First-principles data

With PBE, we obtain for orthorhombic AlW2 intermetallic in Fmmm a density of states within about 0.4 eV of the Fermi level of 0.506 states/eV per atom.
Calculations on tetragonal HfVO4 (hafnium vanadium oxide) in P-42_1m ((2,2) superlattice) with r2SCAN yield a density of states within about 0.4 eV of the Fermi level of 0.344 states/eV per atom, a spin polarisation near the Fermi level of 100 % and a largest spin moment on one atom of 1.084 μB.
Calculations on ZrNbCN in Pmm2 (4 + 4 superlattice) with PBE yield a density of states within about 0.4 eV of the Fermi level of 0.388 states/eV per atom.
Calculations on a sheet of PtSe2 with PW91 (remark: doubtful: it includes the strain energy of another functional's geometry) yield a formation energy of -0.4 eV/atom.
With PBEsol, we obtain for trigonal HgSiN2 in P3m1 a density of 8.669 g/cm³, a mean distance to the nearest neighbour of 1.851 Å, a lattice constant a of 3.100 Å, a lattice constant c of 5.907 Å and a mean distance from Si to its nearest neighbour of 1.634 Å.
Calculations on WMoSe2S2 in P-6m2 (2 + 2 superlattice) with GFN1-xTB (tight binding) (remark: doubtful: it relaxed to a cell whose proportions differ from the given one's by over 8%) yield a calculated band gap of 0.5 eV. In experiments on WMoSe2S2 (alloy, P63/mmc), the optical gap is 1.74 eV (nanostructure, UV-Vis absorbance).
Calculations on a sheet of MoSeTe (two layers, turned 180°, Se over Mo) with LDA yield a calculated smallest direct gap of 0.853 eV.
With PBE, we obtain for monoclinic AlGaNP in Pc ((2,2) superlattice) a mean distance from Al to its nearest neighbour of 1.961 Å and a mean distance from Ga to its nearest neighbour of 2.062 Å.
Calculations on a sheet of InGaO2 (two layers, turned 180°, O over In) with PBE (remark: doubtful) yield a work function of 7.0 eV.
With GW (G0W0 from PBEsol), we obtain for LaYO3 in P3m1 (1 + 1 superlattice) a calculated band gap of 5.7 eV.
Calculations on an ultrathin sheet of WS2 (tungsten sulfide) (180°-twisted bilayer, S-on-W stacking) with RPBE yield an ionization energy of 5.2 eV.
With HSEsol, we obtain for an ultrathin sheet of SnS2 (tin sulfide) (two monolayers stacked with a 180° twist, sulfur above sulfur) a calculated smallest direct gap of 2.492 eV.
Calculations on tetragonal ordered EuSe0.25S0.25Te0.5 in P4/mmm ((1,1) superlattice) with LDA (VWN) yield a density of states within about 0.4 eV of the Fermi level of 0.893 states/eV per atom, a spin polarisation near the Fermi level of 79.86 % and a largest spin moment on one atom of 6.790 μB.
With PET-OMat-S (machine-learned potential), we obtain for Ag a volume of 18 Å³/atom. Experimentally, it has a volume of 17.05 Å³/atom (293 K, diffraction).
Calculations on trigonal RhNiCu intermetallic in P3m1 with PET-OMat-S (machine-learned potential) yield a formation energy of 0.1 eV/atom.
With LDA, we obtain for an ultrathin sheet of HfTe2 (hafnium telluride) (remark: doubtful: it includes the strain energy of another functional's geometry) a formation energy of -0.7 eV/atom.
Calculations on a sheet of CdBr2 (two layers, parallel, Br over a deeper Br) with PBE+D3 yield an ionization energy of 7.2 eV.
Calculations on an ultrathin sheet of SnSb2Te4 (two monolayers stacked with a 180° twist, tellurium above tellurium) with LDA yield an electron affinity of 4.6 eV.
Calculations on monoclinic ordered Sn0.5Ge0.5Se0.5Te0.25S0.25 in Pm ((1,1) superlattice) with r²SCAN+rVV10 yield a mean distance from Te to its 3 nearest neighbours of 2.747 Å and a mean distance from S to its 3 nearest neighbours of 2.642 Å.
Calculations on an ultrathin sheet of GeSSe (two monolayers stacked with a 180° twist, selenium above selenium) with PBE+D3(BJ) yield a lattice constant a of 3.512 Å, a mean distance to the nearest neighbour of 2.481 Å, a height between the outermost atoms of 8.692 Å and a spacing of the two layers' centres of 5.787 Å.
With PBE, we obtain for tetragonal Al3Sn intermetallic in I4/mmm a density of states within about 0.4 eV of the Fermi level of 0.431 states/eV per atom.
Calculations on a sheet of In2GaSe4 with rev-vdW-DF2 (remark: doubtful) yield a work function of 4.4 eV.
With PBE, we obtain for KTlTeCl6 in F-43m (1 + 1 superlattice) (remark: doubtful: it includes the strain energy of another functional's geometry) a formation energy of -1.0 eV/atom.
Calculations on orthorhombic TiCoPtCu intermetallic in Pmmm with PBEsol yield a volume of 13 Å³/atom.
With r2SCAN, we obtain for tetragonal SrNaInHg intermetallic in P4/mmm ((2,2) superlattice) a density of states within about 0.4 eV of the Fermi level of 0.573 states/eV per atom.
Calculations on a sheet of Bi2Te3 (two layers, turned 180°, Te over Te) with PBE+D3(BJ) yield an ionization energy of 5.1 eV.
With PBEsol, we obtain for LaLuY2O6 in P3m1 (1 + 1 superlattice) a hole mass (harmonic mean over directions) of 1.226 m_e.
Calculations on orthorhombic Mg2ZnCdHg2Te6 in Pmm2 ((1,1) superlattice) with PET-OMAD-S (machine-learned potential) yield a formation energy of -0.4 eV/atom.
With PBE, we obtain for MnFeNi2Ge2 in P-3m1 (1 + 1 superlattice) a density of states within about 0.4 eV of the Fermi level of 0.775 states/eV per atom, a spin polarisation near the Fermi level of -33.28 % and a largest spin moment on one atom of 2.981 μB.
Calculations on C15 MgZn2 in Fd-3m with PBE yield a formation energy of -0.1 eV/atom. When MgZn2 (MgZn2 type (C14), P63/mmc) is measured, the formation enthalpy is -32.7 kJ/mol (298 K).
With PBE+D3(BJ), we obtain for an ultrathin sheet of InS (indium sulfide) (double layer, 180° relative rotation, S facing a hollow of the other layer) a lattice constant a of 3.875 Å, a mean distance to the nearest neighbour of 2.534 Å, a height between the outermost atoms of 13.20 Å and a spacing of the two layers' centres of 8.016 Å.
With EAM (force field), we obtain for FeCuNi2 in P2/m a bulk modulus of 144 GPa.